## maricite sodium manganese phosphate
r2SCAN results
volume: 12 Å³ per atom
experimental value: volume 11.46 Å³/atom (diffraction)

## Cs2 F5 Pd1 [P4/mmm, #123]
r2SCAN results
volume: 22 Å³ per atom

## Bi2 Cs2 Pt1 [Cmcm, #63]
PBE results
magnetic moment: 0.0 μB per atom

## Al2O2ClF [P-1]
r²SCAN+rVV10 results
density: 2.86 g/cm³
energy above competing phases: 34 meV/atom
cohesive energy: 5.68 eV/atom

## RuO$_2$ (ruthenium dioxide) [P4$_2$/mnm, #136], no spin
r2SCAN results
bulk modulus: 285 GPa
experimental value: RuO2 (rutile, P42/mnm): bulk modulus 270 GPa (isothermal)

## F8 Hf1 Ti1 [C2/c, #15]
r²SCAN+rVV10 results
bulk modulus: 83 GPa

## Cs1 Cu1 S3 Zr1 [Cmcm, #63]
r²SCAN+rVV10 results
energy to give off solid S: 1.79 eV per S atom
mass that the first step gives off as S: 5.6 %

## Ca1 Ga1 Sn1 [P6$_3$/mmc, #194]
r²SCAN+rVV10 results
magnetic moment: 0.0 μB per atom

## Al3 N4 Sc1 [Pm, #6]
r2SCAN results
formation energy: -1.6 eV per atom

## As1 Be1 Lu3 S6 Si1 [P6$_3$, #173]
r²SCANh results
volume: 20 Å³ per atom

## Cs2 S2 Te1 [Cmc2$_1$, #36]
PBE results
theoretical band gap: 1.2 eV

## Cu1 Se1 Tl1 [Pnma, #62]
r2SCAN results
theoretical band gap: 0.3 eV
experimental value: Cu1 Se1 Tl1 (P4/nmm): band gap 0.56 eV (polycrystal, doped, Arrhenius fit of Hall carrier density)